First-principles data

- CdP2 (Pna21): PET-OMAD-S (machine-learned potential) (remark: without LO-TO splitting) highest optical phonon frequency at Γ 458 1/cm [expt.: CdP2 (P43212): highest zone-centre phonon 465.7 cm⁻¹ (single crystal, infrared reflectance)]
- Mg4P2O (No. 139): r2SCAN (remark: without LO-TO splitting) highest optical phonon frequency at Γ 579 1/cm
- SnHf2Se6 (No. 164), biaxially strained by +1.5% in the (0001) plane, cell otherwise fixed: HSE06+D3 (remark: without LO-TO splitting) highest optical phonon frequency at Γ 265 1/cm
- CdCaGe (No. 129), at the lattice parameters of CaMgGe: PET-OMat-S (machine-learned potential) (remark: without LO-TO splitting) highest optical phonon frequency at Γ 181 1/cm
- Al2Ag2La (No. 139), under an applied pressure of 6 GPa: r2SCAN (remark: without LO-TO splitting) highest optical phonon frequency at Γ 377 1/cm
- C49 HfGe2, biaxially strained by +1.5% in the (001) plane, cell otherwise fixed: PET-MAD-S 1.6 (machine-learned potential) (remark: without LO-TO splitting) highest optical phonon frequency at Γ 232 1/cm
- 2H-WTe2, +0.8% isotropic strain within the (0001) plane: rVV10 (remark: without LO-TO splitting) highest optical phonon frequency at Γ 229 1/cm
- SnNi2Sc2 (No. 65): PET-OMat-S (machine-learned potential) (remark: without LO-TO splitting) highest optical phonon frequency at Γ 233 1/cm
- WZrS3Se (No. 156): optB88-vdW (remark: without LO-TO splitting) highest optical phonon frequency at Γ 366 1/cm
- Mg3BaTe4 (No. 194): r2SCAN (remark: without LO-TO splitting) highest optical phonon frequency at Γ 261 1/cm
- InAgRh2 (No. 123), at the lattice parameters of Rh2ZnIn: PET-OMat-S (machine-learned potential) (remark: without LO-TO splitting) highest optical phonon frequency at Γ 216 1/cm
- Na2TeO4 (No. 139): r2SCAN+D3(BJ) (remark: without LO-TO splitting) highest optical phonon frequency at Γ 777 1/cm
- Ga2AuAg3La2Mg2 (No. 5): SevenNet-0 (machine-learned potential) (remark: without LO-TO splitting) highest optical phonon frequency at Γ 212 1/cm
- LaMn2GeSi (I4mm): PBEsol (remark: without LO-TO splitting) highest optical phonon frequency at Γ 380 1/cm
- SnRu2Zr (No. 225): HSE06 (remark: without LO-TO splitting) highest optical phonon frequency at Γ 224 1/cm
- AlKCs2H6 (No. 225): PET-OMAD-S (machine-learned potential) (remark: without LO-TO splitting) highest optical phonon frequency at Γ 1491 1/cm
- Sr3BaO4 (No. 221), -2% isotropic strain within the (001) plane: rigid-ion Morse (force field) (remark: without LO-TO splitting) highest optical phonon frequency at Γ 481 1/cm
- beta-Sn (I41/amd), -3.6% uniaxial strain along [100], other dimensions held: HSE12s (remark: without LO-TO splitting) highest optical phonon frequency at Γ 143 1/cm [expt.: unstrained Sn (β-Sn, I41/amd): highest zone-centre phonon 132.5 cm⁻¹ (Γ5 mode, neutron scattering)]
- YAuSe2 (R-3m): MACE-MPA-0 (machine-learned potential) (remark: without LO-TO splitting) highest optical phonon frequency at Γ 256 1/cm
- Al4InBP6 (No. 156): PBEsol (remark: without LO-TO splitting) highest optical phonon frequency at Γ 720 1/cm
- Cd4Zn2SeTe5 (No. 156), biaxially strained by +3% in the (0001) plane, cell otherwise fixed: CHGNet 0.3.0 (machine-learned potential) (remark: without LO-TO splitting) highest optical phonon frequency at Γ 153 1/cm
- La2Cs2SSe3 (No. 156): PET-MAD-S 1.6 (machine-learned potential) (remark: without LO-TO splitting) highest optical phonon frequency at Γ 237 1/cm
- CuIn2SnBi (P3m1), on the lattice of AuIn2SnBi: PBEsol (remark: without LO-TO splitting) highest optical phonon frequency at Γ 136 1/cm
- Mg3CdSe3Te (No. 160): HSE06 (remark: without LO-TO splitting) highest optical phonon frequency at Γ 296 1/cm